{"compound": "BeHgS2", "space_group": "Cm, #8", "method": "DFT-PBEsol", "mean atomic volume [Å³/atom]": 18.9}
{"compound": "rutile VO2", "method": "DFT-PBEsol", "mean atomic volume [Å³/atom]": 9.6, "observed": "volume = 9.77 Å³/atom (diffraction)"}
{"compound": "ZrTaSi", "space_group": "Imma", "method": "DFT-PBEsol", "mean atomic volume [Å³/atom]": 17.5}
{"compound": "Al6GaP4As3", "space_group": "R3m", "method": "DFT (r2SCAN)", "mean atomic volume [Å³/atom]": 21.5}
{"compound": "LaThN2I", "space_group": "P21/m", "system": "at 1 GPa", "method": "r2SCAN+SOC", "mean atomic volume [Å³/atom]": 25.5}
{"compound": "CsRb2TlCl6", "space_group": "R3, #146", "method": "SG4", "mean atomic volume [Å³/atom]": 37.5}
{"compound": "TaRhNi", "space_group": "P63/mmc, #194", "method": "LAK", "mean atomic volume [Å³/atom]": 14.4}
{"compound": "AlAsO4", "space_group": "F-43m", "method": "r2SCAN-L", "mean atomic volume [Å³/atom]": 20.0, "observed": "AlAsO4 (P3121): volume = 13.68 Å³/atom (diffraction)"}